tetragonal Ba4Mn2TiSnO11 (P42/mmc) was studied in DFT (r2SCAN), where its volume equals 13.7 Å³/atom.
monoclinic WGa9 intermetallic (C2/m) was studied in DFT (r2SCAN), where its volume equals 19.3 Å³/atom.
Within DFT (r2SCAN), Ir4Ge3 (Cmcm) is found to have a volume of 15.9 Å³/atom.
Within DFT (r2SCAN), CaNiPd4 (P-6m2) is found to have a volume of 17.3 Å³/atom.
W4CrFePtCu (I4/mmm) was studied in DFT (r2SCAN), where its volume equals 14.3 Å³/atom.
Within DFT (r2SCAN), PtGaAlO5 (P2/c) is found to have a volume of 10.0 Å³/atom.
triclinic Ca2Ge2O6(O2) (P-1) was studied in DFT (r2SCAN), where its volume equals 13.9 Å³/atom.
rhombohedral copper silicide (Cu8Si25) (R-3m) (ISPIN = 1) was studied in DFT (r2SCAN), where its volume equals 17.6 Å³/atom.
tetragonal palladium scandium oxide (Pd2ScO4) (I41/a) was studied in DFT (r2SCAN), where its volume equals 10.8 Å³/atom.
Within r2SCAN+U, orthorhombic yttrium cobalt manganese fluoride (YCoMnF7) (P212121) is found to have a volume of 12.5 Å³/atom.
Within DFT (r2SCAN), Hf4NbC4 (I4/m) is found to have a volume of 13.6 Å³/atom.
Within DFT (r2SCAN), hexagonal hafnium manganese antimonide (Hf6MnSb2) (P-62m) is found to have a volume of 20.9 Å³/atom.
ScSn2Bi3 (Pm) was studied in r2SCAN+rVV10, where its volume equals 32.6 Å³/atom.
Within DFT (r2SCAN), Zn2Ga2O5 (Pmc21) is found to have a volume of 10.8 Å³/atom.
tetragonal copper vanadium molybdenum iodide (CuVMoI6) (P42/m) was studied in r2SCAN+U+rVV10, where its volume equals 34.6 Å³/atom.
Experimentally, Li2AuSb (F-43m) has a volume of 16.71 Å³/atom (diffraction). Within r2SCAN+rVV10, cubic lithium gold antimonide (Li2AuSb) (F-43m) is found to have a volume of 17.4 Å³/atom.
Within r2SCAN+U, rhombohedral Ni3FeGaTcO8 (R3m) is found to have a volume of 10.5 Å³/atom.
orthorhombic TiSi2N4 (Pnma) was studied in DFT (r2SCAN), where its volume equals 11.6 Å³/atom.
Ti2W2C3 (R-3m) was studied in DFT (r2SCAN), where its volume equals 11.1 Å³/atom.
Within r2SCAN+rVV10, tetragonal yttrium copper arsenide (Y2Cu3As4) (P4/nmm) is found to have a volume of 17.7 Å³/atom.
cubic manganese zirconium sulfide (MnZr2S4) (Fd-3m) was studied in DFT (r2SCAN), where its volume equals 21.1 Å³/atom.
Within DFT (r2SCAN), monoclinic rubidium thallium bismuth fluoride (RbTlBiF6) (P21/c) is found to have a volume of 17.8 Å³/atom.
Within DFT (r2SCAN), BaLaNbO5 (P1) is found to have a volume of 15.3 Å³/atom.
Within r2SCAN+rVV10, Ga2Ge3Bi5 (P1) is found to have a volume of 28.9 Å³/atom.
tetragonal yttrium aluminum arsenide (YAlAs2) (I41/amd) was studied in r2SCAN+rVV10, where its volume equals 21.8 Å³/atom.
Within r2SCAN+rVV10, monoclinic zirconium tin oxide (Zr2SnO5) (P21/m) is found to have a volume of 14.5 Å³/atom.
Fe3(PO4)(OH)6·6H2O (P1) was studied in r2SCAN+U+rVV10, where its volume equals 8.1 Å³/atom.
trigonal magnesium chromium arsenide (Mg5CrAs4) (P-3m1) was studied in r2SCAN+rVV10, where its volume equals 20.6 Å³/atom.
Experimentally, Cs2(O3)2(O2)Cl2 (F-43m) has a volume of 21.01 Å³/atom (diffraction). Within DFT (r2SCAN), orthorhombic Cs2(O3)2(O2)Cl2 (Cmmm) is found to have a volume of 25.4 Å³/atom.
Within r2SCAN+rVV10, monoclinic Hg2GeBi4 (Pm) is found to have a volume of 31.6 Å³/atom.
Ta13Sn3 (Pmmm) was studied in DFT (r2SCAN), where its volume equals 18.5 Å³/atom.
monoclinic AlGeBi (Pm) was studied in r2SCAN+rVV10, where its volume equals 24.6 Å³/atom.